Computed values

r²SCAN gives Sr2(SeO4)2·H2O [P3121] a mean atomic volume of 14.4 A^3/atom. r²SCAN gives CoYC [P42/mmc] a mean atomic volume of 15.3 A^3/atom. r2SCAN+rVV10 predicts that SbB3N3Br3 [Pmn21] has a mean atomic volume of 20.6 A^3/atom. r2SCAN+rVV10 gives Zr12CsSi12Te8Se4Br [Cmmm] a mean atomic volume of 22.3 A^3/atom. r2SCANh predicts that Al12MgBa7KSbO24 [R3m] has a mean atomic volume of 19.4 A^3/atom. r2SCAN+U predicts that NiK2TeO6 [P-3m1] has a mean atomic volume of 15.2 A^3/atom. r2SCANh predicts that Sn7AlGa15NiO40 [P1] has a mean atomic volume of 11.7 A^3/atom. r2SCAN+rVV10 predicts that GdAs23Te12Se24 [Cm] has a mean atomic volume of 26.1 A^3/atom. r2SCAN+rVV10 predicts that SiSe [C2/m] has a mean atomic volume of 26.2 A^3/atom. r²SCAN gives Ti5Mo2Zn2C6 [P-3m1] a mean atomic volume of 11.3 A^3/atom. r²SCAN predicts that Ti4Cu3NaO12 [Cmmm] has a mean atomic volume of 10.5 A^3/atom. r2SCAN+rVV10 gives Sr2TlCl5 [P21/c] a mean atomic volume of 27.3 A^3/atom. r2SCAN+rVV10 predicts that ScMoB4 [Pbam] has a mean atomic volume of 9.8 A^3/atom. r2SCAN+rVV10 gives Al2ZnTe2Se2 [C2] a mean atomic volume of 27.2 A^3/atom. r²SCAN gives CsTi8Ta8C8P4Se8 [P-6m2] a mean atomic volume of 17.9 A^3/atom. r2SCAN+rVV10 gives Na3AsSe3 [P213] a mean atomic volume of 24.4 A^3/atom. r²SCAN predicts that AlOF [Pnma] has a mean atomic volume of 10.3 A^3/atom. HSE06 predicts that Mg38GeO40 [P2/m] has a mean atomic volume of 9.4 A^3/atom. r²SCAN gives Sc4TiTa2N8 [C2/m] a mean atomic volume of 11.4 A^3/atom. r²SCAN gives α-Zr a mean atomic volume of 23.5 A^3/atom. Experiment gives it a volume of 23.28 Å³/atom (diffraction). r²SCAN gives HfSi2P4 [R3m] a mean atomic volume of 21.0 A^3/atom. r²SCAN predicts that Ca7Ag24BeF48 [Cm] has a mean atomic volume of 15.5 A^3/atom. r2SCAN+rVV10 predicts that InBrCl2 [Cccm] has a mean atomic volume of 27.9 A^3/atom. r2SCAN+rVV10 gives La5Te3 [P63/mcm] a mean atomic volume of 32.1 A^3/atom. r2SCAN+rVV10 gives SnTiCu2Cs2O6 [P2/c] a mean atomic volume of 19.2 A^3/atom. r2SCAN+rVV10 gives GaBe2HgCuTe5 [C2] a mean atomic volume of 26.4 A^3/atom. r2SCAN+rVV10 gives SbTe2F6 [P-1] a mean atomic volume of 18.5 A^3/atom. When it is measured, the volume is 19.62 Å³/atom (diffraction). r²SCAN predicts that MnN [I4/mmm] has a mean atomic volume of 10.2 A^3/atom. r²SCAN gives TiScY2Ge2 [Pccm] a mean atomic volume of 22.2 A^3/atom. r²SCAN gives SnGa4MgTe4I4 [P3m1] a mean atomic volume of 34.8 A^3/atom. r²SCAN gives Ni20Mo3B6 [Fm-3m] a mean atomic volume of 9.8 A^3/atom. r²SCAN predicts that Rh4Ru6La10NaSi8O [Amm2] has a mean atomic volume of 22.2 A^3/atom.